Calculated properties

With DFT-PBEsol, we obtain for Zr₂RuHg in P4/mmm, tetragonal (remark: without LO-TO splitting) a highest zone-center phonon of 221 cm-1.
With DFT-r2SCAN, we obtain for Zn3HgW2O8 in P1 (-2.4% uniaxial strain along [001]) (remark: without LO-TO splitting) a highest zone-center phonon of 916 cm-1.
Calculations on Y₂Sc₃In₂N₇ in R3m, rhombohedral (-4.5% (0001) biaxial strain) with DFT-PBEsol (remark: without LO-TO splitting) yield a highest zone-center phonon of 655 cm-1.
With GFN1-xTB (tight binding), we obtain for ε-titanium monoxide (ε_biax = -2.4% in the (101̄0) plane, all other strains zero) (remark: without LO-TO splitting) a highest zone-center phonon of 514 cm-1.
Calculations on cubic silicon hexaboride with DFT-PBEsol (remark: without LO-TO splitting) yield a highest zone-center phonon of 1317 cm-1.
Calculations on W₂IrPt in Cmmm, orthorhombic with PET-OMat-S (machine-learned potential) (remark: without LO-TO splitting) yield a highest zone-center phonon of 190 cm-1.
With N12, we obtain for Sb₃GaN₄ in P3m1, trigonal (remark: without LO-TO splitting) a highest zone-center phonon of 711 cm-1.
With DFT-PBEsol, we obtain for Na2Hf2O5 in C2/m (remark: without LO-TO splitting) a highest zone-center phonon of 805 cm-1.
With DFT-PBEsol, we obtain for NiPtCuAl in Pmmm, orthorhombic (remark: without LO-TO splitting) a highest zone-center phonon of 304 cm-1.
With DFT-r2SCAN, we obtain for BeZnGeTe₄ in I4̄, tetragonal (remark: without LO-TO splitting) a highest zone-center phonon of 442 cm-1.
Calculations on AgCNS in Pnnm, orthorhombic with DFT-r2SCAN (remark: without LO-TO splitting) yield a highest zone-center phonon of 2204 cm-1. As measured, AgCNS (C2/c) has a highest zone-centre phonon of 2150 cm⁻¹ (powder, Raman).
With DFT-r2SCAN, we obtain for WZnAl₂ in I4̄m2, tetragonal (P = 15 GPa) (remark: without LO-TO splitting) a highest zone-center phonon of 414 cm-1.
With PET-OMAD-S (machine-learned potential), we obtain for PtSi (platinum silicide) in P4/nmm, tetragonal (remark: without LO-TO splitting) a highest zone-center phonon of 379 cm-1.
Calculations on ZnGeAs₂ (zinc germanium arsenide) in R3m, rhombohedral with DFT-r2SCAN (remark: without LO-TO splitting) yield a highest zone-center phonon of 289 cm-1. Experimentally, ZnGeAs2 (I-42d) has a highest zone-centre phonon of 276 cm⁻¹ (room-temperature micro-Raman).
With DFT-r2SCAN, we obtain for ordered Mg₀.₂Cd₀.₈Te in I4̄m2, tetragonal (remark: without LO-TO splitting) a highest zone-center phonon of 268 cm-1.
With DFT-HSE06, we obtain for MAX-phase Ta₂GaC (ε_biax = +2.4% in the (0001) plane, all other strains zero) (remark: without LO-TO splitting) a highest zone-center phonon of 657 cm-1.
With DFT-PBEsol, we obtain for HfRuRhGa in F4̄3m, cubic (+1.5% (001) biaxial strain) (remark: without LO-TO splitting) a highest zone-center phonon of 217 cm-1.
With PET-OMAD-S (machine-learned potential), we obtain for Ga5N2As3 in Imm2 (on the lattice of Ga5N2P3) (remark: without LO-TO splitting) a highest zone-center phonon of 581 cm-1.
With PET-OMat-S+D3(BJ) (machine-learned potential), we obtain for CsAgMgTe2 in I-4m2 (remark: without LO-TO splitting) a highest zone-center phonon of 252 cm-1.
With DFT-PBEsol, we obtain for Cs₂KZrOCl₅ in I4mm, tetragonal (remark: without LO-TO splitting) a highest zone-center phonon of 815 cm-1.
Calculations on NiCo2Si3 in P4/mmm with PET-OMAD-S (machine-learned potential) (remark: without LO-TO splitting) yield a highest zone-center phonon of 366 cm-1.
With rVV10, we obtain for Sb₃InSe₂S₂Te₂ in Cm, monoclinic (in the unit cell of Sb₃GaSe₂S₂Te₂) (remark: without LO-TO splitting) a highest zone-center phonon of 238 cm-1.
Calculations on PbCd₅Te₆ in R3, rhombohedral with DFT-r2SCAN (remark: without LO-TO splitting) yield a highest zone-center phonon of 149 cm-1.
Calculations on TaN (tantalum nitride) in P6̄2m, hexagonal (P = 6 GPa) with DFT-PBEsol (remark: without LO-TO splitting) yield a highest zone-center phonon of 726 cm-1.